DFT results

Crystal & Symmetry & Case & Functional & Remark & V/N [Å³/atom] & experimental value \\
\hline
ordered Hf$_{0.5}$Ti$_{0.5}$O$_{2}$ & P-42$_{1}$m & - & SevenNet-l3i5 (machine-learned potential) & - & 11.7 & - \\
FePdAs & P-62m & - & MACE-MPA-0 (machine-learned potential) & not the ground state & 14.5 & - \\
Ta$_{2}$WHfSi$_{4}$ & Pm & - & PET-OMat-S (machine-learned potential) & - & 15.5 & - \\
Cu$_{2}$NiCo & P3m1 & (0001)-plane biaxial strain: -3% & PBE & - & 11.0 & - \\
FeB-type LaSi & - & at p = 4 GPa & PET-OMat-S (machine-learned potential) & - & 24.3 & LaSi (Pnma) at ambient pressure: volume = 25.16 Å³/atom (diffraction) \\
orthorhombic Ca$_{2}$Ge & - & - & r2SCAN & - & 27.9 & Ca2Ge (P63mc): volume = 31.39 Å³/atom (diffraction) \\
Ga5P3As2 & R3m & - & PBE & - & 22.4 & - \\
ordered ZrGe$_{0.5}$Si$_{0.5}$O$_{4}$ & I-4 & - & MACE-MPA-0 (machine-learned potential) & - & 10.6 & - \\